* Ga1 H1 Si1 Sr1 (P3m1): PET-OMAD-S (machine-learned potential) shear modulus (Hill average) 38.80 GPa, Young's modulus (Hill average) 93.27 GPa, elastic constant C11 132.9 GPa, elastic constant C12 35.95 GPa, elastic constant C13 26.06 GPa, elastic constant C33 62.06 GPa
* Cl1 K1: DFT (PBE) shear modulus (Hill average) 9.42 GPa, Young's modulus (Hill average) 23.85 GPa, elastic constant C11 38.05 GPa, elastic constant C12 6.35 GPa, elastic constant C44 6.56 GPa; vs measured: shear modulus 9.9 GPa (single crystal, geometric mean [C44(C11-C12)/2]^1/2 from single-crystal stiffnesses), Young's modulus 24 GPa (298 K, forged single crystal), C11 39.8 GPa (rock-salt, single crystal, 293 K), C12 7.11 GPa (cubic, single crystal, 298 K), C44 6.3 GPa (NaCl type, single crystal, 298 K)
* matlockite (PbFCl) (P4/nmm): DFT (PBEsol) shear modulus (Hill average) 21.28 GPa, Young's modulus (Hill average) 56.89 GPa, elastic constant C11 88.46 GPa, elastic constant C12 46.69 GPa, elastic constant C13 46.06 GPa
* rock-salt BaSe (Fm-3m), +1% biaxial strain in the (001) plane: DFT (PBEsol) shear modulus (Hill average) 22.13 GPa, Young's modulus (Hill average) 55.45 GPa, energy relative to the unstrained cell 1.968 meV/atom, mean in-plane stress, positive in tension 0.965 GPa, Poisson's ratio (Hill average) 0.253
* AlGaSb2 (P-4m2): PET-OMAD-S (machine-learned potential) shear modulus (Hill average) 27.86 GPa, Young's modulus (Hill average) 70.00 GPa, highest zone-centre vibration of the computed cell 322.2 cm⁻¹, energy of mixing from GaSb and AlSb in the F-43m structure 3.818 meV/atom, Poisson's ratio (Hill average) 0.256, longitudinal speed of sound in a polycrystal 4.165 km/s
* Cl2 Pb1 (Fm-3m): PET-OMAD-S (machine-learned potential) shear modulus (Hill average) 11.19 GPa, Young's modulus (Hill average) 30.86 GPa, elastic constant C11 69.77 GPa, elastic constant C12 29.08 GPa, elastic constant C44 7.32 GPa, Poisson's ratio (Hill average) 0.379; vs measured: Cl2 Pb1 (orthorhombic, Pnma): shear modulus 10.24 GPa (single crystal, 298 K, isotropic Hill average from single-crystal elastic constants, Brillouin scattering), Poisson's ratio 0.342 (single crystal, 298 K, isotropic Hill average from single-crystal elastic constants, Brillouin scattering)
* Ag1 Cu1 Ru1 (P3m1): PET-OMat-S (machine-learned potential) shear modulus (Hill average) 59.91 GPa, Young's modulus (Hill average) 160.0 GPa, elastic constant C11 290.3 GPa, elastic constant C12 139.2 GPa, elastic constant C13 93.73 GPa, elastic constant C33 241.9 GPa
* C1 Mo1 V1 (P3m1): PET-OMat-S (machine-learned potential) shear modulus (Hill average) 115.7 GPa, Young's modulus (Hill average) 298.1 GPa, elastic constant C11 449.4 GPa, elastic constant C12 124.4 GPa, elastic constant C13 145.0 GPa, elastic constant C33 386.9 GPa
* cristobalite-type BPO4 (I-4): DFT (PBEsol) shear modulus (Hill average) 59.33 GPa, Young's modulus (Hill average) 131.6 GPa, elastic constant C11 144.6 GPa, elastic constant C12 -38.76 GPa, elastic constant C13 42.91 GPa
* ε-FeSi (P213), at 4 GPa: DFT (PBEsol) shear modulus (Hill average) 160.5 GPa, Young's modulus (Hill average) 399.1 GPa, elastic constant C11 453.9 GPa, elastic constant C12 161.7 GPa, elastic constant C44 170.9 GPa, Poisson's ratio (Hill average) 0.243; vs measured: FeSi (P213) at ambient pressure: shear modulus 116.5 GPa (ultrasonic interferometry with synchrotron X-rays), Young's modulus 310 GPa, C11 316.7 GPa (single crystal, 300 K), C12 112.9 GPa (single crystal, 292.8 K, ultrasonic pulse-echo), C44 139.2 GPa (single crystal, 6.5 K, ultrasonic pulse-echo)
* Cd1 S1 (P63/mmc): PBE+D3(BJ) shear modulus (Hill average) 15.17 GPa, Young's modulus (Hill average) 42.65 GPa, energy relative to the wurtzite structure 101.0 meV/atom, Poisson's ratio (Hill average) 0.406, longitudinal speed of sound in a polycrystal 4.058 km/s; vs measured: Cd1 S1 (hexagonal, P63mc): shear modulus 15 GPa (293 K, polycrystal average from single-crystal data), Young's modulus 42 GPa (293 K, polycrystal average from single-crystal data), Poisson's ratio 0.38 (293 K, polycrystal average from single-crystal data); Cd1 S1 (hexagonal, point group 6mm, P63mc): longitudinal speed of sound 4500 m/s (single crystal, extensional mode)
* Ga1 P1, biaxially strained by -2% in the (111) plane: DFT (PBEsol) shear modulus (Hill average) 54.09 GPa, Young's modulus (Hill average) 136.8 GPa, energy relative to the unstrained cell 10.38 meV/atom, mean in-plane stress, positive in tension -4.088 GPa, Poisson's ratio (Hill average) 0.265; vs measured: unstrained Ga1 P1 (F-43m): shear modulus 56.5 GPa, Young's modulus 140 GPa, Poisson's ratio 0.31 (single crystal)
* Ga2AlN3 (I-4m2): PET-OMAD-S (machine-learned potential) shear modulus (Hill average) 103.7 GPa, Young's modulus (Hill average) 262.2 GPa, elastic constant C11 354.3 GPa, elastic constant C12 59.57 GPa, elastic constant C13 143.9 GPa, elastic constant C33 265.7 GPa
* In1 Nb3 (Fm-3m): DFT (PBEsol) shear modulus (Hill average) 9.60 GPa, Young's modulus (Hill average) 28.25 GPa, energy of mixing from Nb and In in the Im-3m structure 90.48 meV/atom, Poisson's ratio (Hill average) 0.472
* Al2 Mo1 (P6/mmm): PET-OMat-S (machine-learned potential) shear modulus (Hill average) 71.56 GPa, Young's modulus (Hill average) 184.9 GPa, elastic constant C11 255.9 GPa, elastic constant C12 134.4 GPa, elastic constant C13 43.65 GPa, elastic constant C33 380.4 GPa
* Bi2 Ca1 N2 Sr5 (I4/mmm): DFT (PBEsol) shear modulus (Hill average) 40.89 GPa, Young's modulus (Hill average) 96.05 GPa, highest zone-centre vibration of the computed cell 382.3 cm⁻¹, energy of mixing from Ca3NBi and Sr3NBi in the Pm-3m structure 7.539 meV/atom, Poisson's ratio (Hill average) 0.174, longitudinal speed of sound in a polycrystal 4.267 km/s